First-principles data

* Ni3RuSi8 (Fmmm), Ga_Si center, 1 in every 16 substituted: r²SCAN lattice constant a 7.689 Å, lattice constant b 7.690 Å, lattice constant c 10.95 Å, mean distance from the doped site to its 10 nearest neighbours 2.602 Å, change in volume per atom 0.778 %
* V2Sn2SSe7 (Cm): r2SCAN+D3(BJ) lattice constant a 24.63 Å, lattice constant b 3.585 Å, lattice constant c 6.532 Å, β of the conventional cell 105.1 °
* titanium dioxide-II (Pbcn): HSE lattice constant a 4.531 Å, lattice constant b 5.488 Å, lattice constant c 4.878 Å, density 4.373 g/cm³, mean distance to the nearest neighbour 1.865 Å, shortest distance between two atoms 1.865 Å [experimental value: a = 4.531, b = 5.501, c = 4.906 Å (powder, on the paper's own axes), density 4.329 g/cm³ (TiO2 II (α-PbO2 type))]
* CaCd2Cs2Te4 (P-1), Ba_Cs center, 1 in every 8 substituted: r²SCAN lattice constant a 4.745 Å, lattice constant b 8.824 Å, lattice constant c 9.014 Å, mean distance from the doped site to its 10 nearest neighbours 3.929 Å, change in volume per atom -1.264 %
* Fe2TlSe2 (I4/mmm), Cu substituting for Fe, 1 in 10: r²SCAN (remark: doubtful: the cells may differ in a second way, such as a distortion that only some of them made, so their differences needn't come from the stated change) lattice constant a 3.852 Å, lattice constant c 14.73 Å, mean distance from the doped site to its 8 nearest neighbours 2.676 Å, change in volume per atom 0.851 %
* Ga3Ge2PtSc2Y (Amm2): r²SCAN lattice constant a 4.108 Å, lattice constant b 12.01 Å, lattice constant c 6.667 Å, density 7.356 g/cm³, mean distance to the nearest neighbour 2.665 Å, shortest distance between two atoms 2.566 Å
* La3Si4Sr3 (C2): r²SCAN lattice constant a 11.25 Å, lattice constant b 11.45 Å, lattice constant c 4.604 Å
* F10HPPb2 (P-1): r2SCAN+rVV10 lattice constant a 4.527 Å, lattice constant b 4.704 Å, lattice constant c 8.716 Å